* trigonal SrRuOsO₆ [P312]: r2SCAN volume 13.9 Å³/atom
* L12 TiIr₃(111) slab: r2SCAN work function 5.01 eV
* orthorhombic Li₄SnO₄ [Cmcm]: r2SCAN density 3.72 g/cm³, cohesive energy 4.34 eV/atom
* Gd2ReC2 [Pnma]: r2SCAN volume 17.1 Å³/atom
* monoclinic HgSe₆Br₂ [C2/m]: optB86b-vdW volume 27.2 Å³/atom
* double perovskite LiLa₂RuO₆: r2SCAN largest atomic moment 1.55 μB, magnetisation 0.00 T, lead of parallel spins over the best other order -16 meV per magnetic atom; vs expt.: ordered moment 2.2 μB (for Ru, give or take 0.2, by neutron diffraction)
* orthorhombic TlNbO₃ [Ima2]: PBEsol formation energy -2.16 eV/atom
* triclinic ICl₃ [P-1]: HSE06 theoretical band gap 2.91 eV
* trigonal CsRbBe₂V₂O₈ [P-3m1]: r²SCAN+rVV10 bulk modulus 52 GPa
* hexagonal AgScO₂ [P6₃/mmc]: PBE net magnetic moment 0.00 μB/atom
* kieserite-type NiSeO₄·H₂O: r²SCAN+U+rVV10 formation energy -1.04 eV/atom
* orthorhombic BaSm₂CoO₅ [Immm]: HSE06 density 7.37 g/cm³, energy above competing phases -7 meV/atom